Simulation summary

Task: estimate the r²SCAN result for WMn16Rh15Si16 in Cm.
Answer: maximum local moment m_max 3.76 μB, μ_0M_s 1.04 T, magnitude of the spin polarisation P at the Fermi energy 6 % and magnetic energy difference ΔE = E_other − E_FM (lowest-energy other order) 4 meV per magnetic atom

Task: estimate the r²SCAN result for Fe3Co4 in I4/mmm.
Answer: maximum local moment m_max 2.88 μB, μ_0M_s 2.32 T, magnitude of the spin polarisation P at the Fermi energy 66 % and magnetic energy difference ΔE = E_other − E_FM (lowest-energy other order) 94 meV per magnetic atom

Task: estimate the r2SCAN+U result for TiV15O24 in P1 (remark: the magnetic order is undecided).
Answer: maximum local moment m_max 1.72 μB, μ_0M_s 0.14 T and magnetic energy difference ΔE = E_other − E_FM (lowest-energy other order) -11 meV per magnetic atom

Task: estimate the r²SCAN result for Ti3Pt in Pm-3n (remark: the magnetic order is undecided).
Answer: maximum local moment m_max 0.42 μB, μ_0M_s 0.09 T, magnitude of the spin polarisation P at the Fermi energy 3 % and magnetic energy difference ΔE = E_other − E_FM (lowest-energy other order) -8 meV per magnetic atom

Task: estimate the r²SCAN result for Sr24MnIr7O48 in P-1 (remark: the magnetic order is undecided).
Answer: maximum local moment m_max 2.23 μB, μ_0M_s 0.06 T and magnetic energy difference ΔE = E_other − E_FM (lowest-energy other order) -12 meV per magnetic atom

Q: What does r²SCAN give for full-Heusler Rh2FeSn in Fm-3m?
A: The maximum local moment m_max is 3.37 μB, the μ_0M_s is 0.00 T, the magnitude of the spin polarisation P at the Fermi energy is 0.00 % and the magnetic energy difference ΔE = E_other − E_FM (lowest-energy other order) is -13 meV per magnetic atom.
As measured, Rh2FeSn (I4/mmm) has a saturation moment per atom of 0.925 μB.

Task: estimate the r2SCAN+U result for WMo2O6 in P42/mnm.
Answer: maximum local moment m_max 1.67 μB, μ_0M_s 0.00 T and magnetic energy difference ΔE = E_other − E_FM (lowest-energy other order) -66 meV per magnetic atom

Task: estimate the r²SCAN result for MnCo5Al6 in Cmmm.
Answer: maximum local moment m_max 3.14 μB, μ_0M_s 0.14 T, magnitude of the spin polarisation P at the Fermi energy 50 % and magnetic energy difference ΔE = E_other − E_FM (lowest-energy other order) 11 meV per magnetic atom